How well do first-principles methods describe CuNb13O33 (C2/m)?

### Volume
| source | value | notes |
|---|---|---|
| measured | 14.04 Å³/atom | 294 K, diffraction |
| PET-MAD-S 1.6 (machine-learned potential) | 14.19 Å³/atom | calculated |
| HSE | 14.06 Å³/atom | calculated |
| r²SCAN | 14.21 Å³/atom | calculated |
| GGA-PBEsol | 14.12 Å³/atom | calculated |